Computed values

PBE0@PBE predicts that an ultrathin sheet of S1 Se1 Sn1 [P3m1, no. 156] (2 layers) has a calculated bandgap of 2.2 eV. In experiments on S1 Se1 Sn1 (alloy, P-3m1), the band gap is 1.59 eV (nanostructure, diffuse reflectance).
PET-OMAD-S (machine-learned potential) gives the (001) surface of Pb2 S3 Sn1 [Immm, no. 71] (12.4 Å film) an E_surf of 0.4 J m⁻².